{"formula": "Nb", "sg": "Im-3m", "xc": "SCAN", "isotropic shear modulus [GPa]": 16.8, "isotropic Young's modulus [GPa]": 48.8, "measured": "shear modulus = 37.5 GPa (bcc, polycrystal, 298 K), Young's modulus = 104.9 GPa (bcc, polycrystal, 298 K)"}
{"formula": "B1 sodium fluoride", "xc": "SCAN", "isotropic shear modulus [GPa]": 36.5, "isotropic Poisson's ratio": 0.238, "measured": "shear modulus = 31.4 GPa, Poisson's ratio = 0.24 (single crystal, 300 K, isotropic average of handbook single-crystal elastic constants)"}
{"formula": "NaI", "sg": "Fm-3m", "xc": "SCAN", "isotropic shear modulus [GPa]": 10.1, "elastic constant C12 [GPa]": 8.2, "elastic constant C13 [GPa]": 8.2, "measured": "shear modulus = 8.59 GPa, C12 = 9.12 GPa (cubic, single crystal)"}
{"formula": "bcc potassium", "xc": "revTPSS", "isotropic shear modulus [GPa]": 1.29, "isotropic Young's modulus [GPa]": 3.43, "isotropic Poisson's ratio": 0.331, "elastic constant C11 [GPa]": 3.9, "elastic constant C12 [GPa]": 3.1, "elastic constant C13 [GPa]": 3.1, "measured": "shear modulus = 1.3 GPa (bcc), Young's modulus = 3.53 GPa (bcc, 90 K), Poisson's ratio = 0.35 (bcc), C11 = 3.7 GPa (300 K), C12 = 3.14 GPa (bcc, single crystal, 298 K)"}
{"formula": "MgCu2 Laves phase", "xc": "r2SCAN", "isotropic shear modulus [GPa]": 40.7, "isotropic Young's modulus [GPa]": 108, "isotropic Poisson's ratio": 0.324, "elastic constant C11 [GPa]": 145, "elastic constant C12 [GPa]": 81.3, "elastic constant C13 [GPa]": 81.3, "measured": "shear modulus = 36 GPa (Voigt average from measured stiffnesses), C11 = 123 GPa, C12 = 71.7 GPa"}
{"formula": "LaAuSb2", "sg": "P4/nmm, #129", "xc": "revPBE", "isotropic shear modulus [GPa]": 27.6, "isotropic Young's modulus [GPa]": 72.0, "isotropic Poisson's ratio": 0.305, "elastic constant C11 [GPa]": 104, "elastic constant C12 [GPa]": 43.4, "elastic constant C13 [GPa]": 47.1}